{"formula": "osbornite (TiN)", "xc": "GGA-PBE", "electronic DOS in a window of about ±0.4 eV centered on the Fermi energy [states/eV per atom]": 0.422}
{"formula": "CaMg2SbAs", "sg": "P3m1, trigonal", "case": "superlattice with 1/1 periodicity", "xc": "GGA-PBEsol", "mass density [g/cc]": 3.736, "average nearest-neighbor distance [angstrom]": 2.801, "unit-cell parameter a [angstrom]": 4.492, "lattice constant c [angstrom]": 7.260, "average distance d_avg from Sb to the 7 nearest atoms [angstrom]": 2.974, "average distance d_avg from As to the 7 nearest atoms [angstrom]": 2.878}
{"formula": "ordered Ga0.5Al0.5Sb", "sg": "P-4m2, tetragonal", "case": "(001) plane strained biaxially by +2.4%", "xc": "r²SCAN", "strain along the (001) plane normal [%]": -2.241}
{"formula": "wurtzite BP", "sg": "P6_3mc, hexagonal", "case": "at 8 GPa", "xc": "GGA-PBEsol", "average electron effective mass [m0]": 0.33, "experiment": "BP (zincblende, F-43m) at ambient pressure: electron mass 0.67 m_e (300 K)"}
{"formula": "NaCl-type NaBr", "case": "+3% biaxial strain in (111), no Poisson relaxation", "xc": "r²SCAN", "average nearest-neighbor distance [angstrom]": 3.026, "shortest Na–neighbor distance in the first coordination shell [angstrom]": 3.026, "maximum distance from Na to its first-shell neighbors [angstrom]": 3.026}
{"formula": "PtRhCu6", "sg": "P-6m2, hexagonal", "xc": "PW91", "volume per atom [Å3/atom]": 12.7}
{"formula": "beta-PdCu", "case": "(110) plane strained biaxially by +3%", "xc": "PET-OMAD-S (machine-learned potential)", "volume per atom [Å3/atom]": 13.4, "experiment": "unstrained PdCu (Pm-3m): volume 13.34 Å³/atom (diffraction)"}
{"formula": "NaTl-type LiCd", "xc": "GGA-PBEsol", "electronic DOS in a window of about ±0.2 eV centered on the Fermi energy [states/eV per atom]": 0.326, "average Fermi velocity [10⁵ m/s]": 10.35, "G_Hill [GPa]": 18.00, "VRH Young's modulus [GPa]": 47.15, "second-order elastic constant C11 [GPa]": 49.15, "second-order elastic constant C12 [GPa]": 37.49}
{"formula": "Cd2ZnS3", "sg": "I-4m2, tetragonal", "xc": "GGA-PBEsol", "remark": "doubtful", "average ε∞": 6.330, "zero-frequency electronic refractive index (directional average)": 2.516}
{"formula": "LuNi2Ga2", "sg": "I4/mmm", "case": "on the lattice of LuNi2Si2", "xc": "r²SCAN", "electronic DOS in a window of about ±0.2 eV centered on the Fermi energy [states/eV per atom]": 0.677}
{"formula": "Mo3Ru2Al", "sg": "P4/mmm, tetragonal", "xc": "r²SCAN", "volume per atom [Å3/atom]": 14.7}
{"formula": "wurtzite ZnSe", "sg": "P63mc", "case": "at 0.5 GPa", "xc": "GGA-PBE", "average electron effective mass [m0]": 0.10, "experiment": "ZnSe (cubic, F-43m) at ambient pressure: electron mass 0.16 m_e"}
{"formula": "CrB-type VB", "sg": "Cmcm, orthorhombic", "xc": "GGA-PBEsol", "mass density [g/cc]": 5.792, "average nearest-neighbor distance [angstrom]": 1.998, "unit-cell parameter a [angstrom]": 3.015, "lattice constant b [angstrom]": 7.970, "lattice constant c [angstrom]": 2.947, "average nearest-neighbor distance at the 7-coordinate V site [angstrom]": 2.239, "experiment": "density 5.6 g/cm³ (orthorhombic, theoretical density), a = 3.1, b = 8.17, c = 2.98 Å (diffraction, on the paper's own axes)"}
{"formula": "ordered Ta0.5Nb0.5Ag", "sg": "P4/mmm, tetragonal", "xc": "GGA-PBEsol", "second-order elastic constant C33 [GPa]": 214.2, "second-order elastic constant C44 [GPa]": 95.54, "intraband plasma frequency ωp (isotropic average) [eV]": 7.003, "ωp (basal plane) [eV]": 7.780, "ωp ∥ c [eV]": 5.106, "mean ρ0 × λ over crystal directions [10⁻¹⁶ Ω m²]": 6.750}
{"formula": "K4BeP2", "sg": "R-3m, rhombohedral", "xc": "PET-OMAD-S (machine-learned potential)", "second-order elastic constant C44 [GPa]": 2.37, "VRH Poisson's ratio": 0.347, "longitudinal wave velocity of the polycrystalline aggregate [km s⁻¹]": 3.890, "polycrystalline shear wave velocity [km s⁻¹]": 1.883, "Debye temperature from elastic wave velocities [K]": 200.0}
{"formula": "KLaO2", "sg": "R-3m, rhombohedral", "xc": "TPSS", "volume per atom [Å3/atom]": 18.9, "experiment": "volume 18.49 Å³/atom (diffraction)"}
{"formula": "AlB2-type MoB2", "case": "at 8 GPa", "xc": "GGA-PBEsol", "relative change in volume ΔV/V0 [%]": -2.352}
{"formula": "K", "sg": "Fm-3m, cubic", "xc": "r²SCAN", "bulk modulus K [GPa]": 3, "experiment": "K (phase not stated): bulk modulus 3.2 GPa (measurement temperature between 1 and 300 K)"}
{"formula": "CsBi", "sg": "P4/mmm, tetragonal", "xc": "GGA-PBEsol", "volume per atom [Å3/atom]": 38.0}
{"formula": "cubic InP", "sg": "F-43m, cubic", "case": "at 4 GPa", "xc": "PET-OMAD-S (machine-learned potential)", "G_Hill [GPa]": 29.84, "VRH Young's modulus [GPa]": 80.01, "second-order elastic constant C11 [GPa]": 107.8, "second-order elastic constant C12 [GPa]": 71.49, "second-order elastic constant C44 [GPa]": 41.63, "VRH Poisson's ratio": 0.341, "experiment": "InP (F-43m) at ambient pressure: shear modulus 33 GPa, Young's modulus 86 GPa, C12 57.6 GPa (single crystal, 298 K), C44 45.6 GPa (298 K), Poisson's ratio 0.292 (isotropic average of measured elastic constants); InP (zincblende, F-43m) at ambient pressure: C11 101.1 GPa (300 K)"}
{"formula": "HgF2", "sg": "Fm-3m", "case": "-2.4% uniaxial strain along [111]", "xc": "GGA-PBEsol", "E_strain [meV atom⁻¹]": 0.795, "uniaxial stress (tension positive) [GPa]": -0.662}
{"formula": "xenotime-type LuPO4", "xc": "GGA-PBEsol", "ΔHf [eV per atom]": -3.10, "experiment": "formation enthalpy -1956 kJ/mol (powder, 298.15 K, oxide-melt solution calorimetry)"}
{"formula": "zinc blende Si0.5Ge0.5", "sg": "F-43m, cubic", "xc": "GGA-PBE", "polycrystalline shear wave velocity [km s⁻¹]": 3.819, "Debye temperature from elastic wave velocities [K]": 447.2}
{"formula": "alpha-quartz SiO2", "sg": "P3_121, trigonal", "case": "+3% biaxial strain in (0001), no Poisson relaxation", "xc": "Vashishta (force field)", "E_strain [meV atom⁻¹]": 5.893, "mean in-plane normal stress in the tension-positive convention [GPa]": 2.362}
{"formula": "Ti3CdC", "sg": "Pm-3m", "xc": "GGA-PBEsol", "min. optical phonon freq. at Γ (imag. as negative) [cm^-1]": 161.2, "electron-phonon coupling constant λ": 0.281, "mean free path of electrons at 300 K [nm]": 4.465}
{"formula": "NiAs-type SnCu", "sg": "P6_3/mmc, hexagonal", "xc": "PET-MAD-S 1.6 (machine-learned potential)", "volume per atom [Å3/atom]": 18.8, "experiment": "volume 19.33 Å³/atom (diffraction)"}
{"formula": "InBN2", "sg": "P-4m2, tetragonal", "case": "(001) plane strained biaxially by -2%", "xc": "HSE06@PBE", "calculated smallest direct gap [eV]": 1.914}
{"formula": "B2 RuZr", "sg": "Pm-3m, cubic", "xc": "RPBE", "electronic DOS in a window of about ±0.2 eV centered on the Fermi energy [states/eV per atom]": 0.317, "average Fermi velocity [10⁵ m/s]": 6.403, "intraband plasma frequency ωp (isotropic average) [eV]": 4.533, "mean ρ0 × λ over crystal directions [10⁻¹⁶ Ω m²]": 17.99}
{"formula": "cubic perovskite CsHgF3", "case": "at 2.5 GPa", "xc": "mBJ", "average electron effective mass [m0]": 0.46}
{"formula": "Ga2S3", "sg": "R-3c, rhombohedral", "xc": "GGA-PBE", "volume per atom [Å3/atom]": 18.8, "experiment": "Ga2S3 (Cc): volume 21.34 Å³/atom (294 K, diffraction)"}
{"formula": "CsCl-type CoAl", "case": "(001) plane strained biaxially by -0.8%", "xc": "GGA-PBE", "volume per atom [Å3/atom]": 11.5}
{"formula": "Rb", "sg": "Fm-3m, cubic", "xc": "GGA-PBE", "electronic DOS in a window of about ±0.2 eV centered on the Fermi energy [states/eV per atom]": 0.900, "average Fermi velocity [10⁵ m/s]": 7.180}